BaMgS2 (barium magnesium sulfide) (No. 122); r2SCANh; cell volume per atom: 26.9 Å^3/atom
LiZnCo4Mo2N8 (P-42m), (112) surface; r2SCAN; surface energy γ: 1.28 J/m²
MnAlSi (manganese aluminum silicide) (No. 63), no spin; r2SCAN; calculated density: 4.93 g cm⁻³; cohesive energy: 3.68 eV atom⁻¹; N(E_F): 0.724 per eV per atom
Mg2Ta3Be12C10 (magnesium tantalum beryllium carbide) (No. 123); PBEsol; cell volume per atom: 8.3 Å^3/atom
NaTiSi2O6 (C2/c); r2SCAN; enthalpy of formation: -2.96 eV atom⁻¹
AgNOF4 (No. 14); HSE06; theoretical E_g^dir: 4.01 eV; calculated density: 3.34 g cm⁻³; decomposition energy (negative if stable): -28 meV atom⁻¹
intermetallic TaSn (No. 62); r2SCAN; calculated density: 11.64 g cm⁻³; decomposition energy (negative if stable): 246 meV atom⁻¹; cohesive energy: 5.42 eV atom⁻¹; N(E_F): 0.50 per eV per atom
Sc5Hf5Si6 (Amm2); r2SCAN; cell volume per atom: 19.0 Å^3/atom
La2PdS5 (lanthanum palladium sulfide) (No. 26); r2SCAN+rVV10; calculated density: 5.18 g cm⁻³; decomposition energy (negative if stable): 58 meV atom⁻¹; cohesive energy: 5.23 eV atom⁻¹
Pd2AuGaO5 (palladium gold gallium oxide) (No. 38); r2SCAN; cell volume per atom: 12.9 Å^3/atom
tetragonal arsenic(V) oxide; r2SCAN; cell volume per atom: 12.3 Å^3/atom; vs observed: As2O5 (P212121): volume = 12.07 Å³/atom (diffraction)
Mn2Ti3N5 (manganese titanium nitride) (No. 123); r2SCAN; enthalpy of formation: -1.40 eV atom⁻¹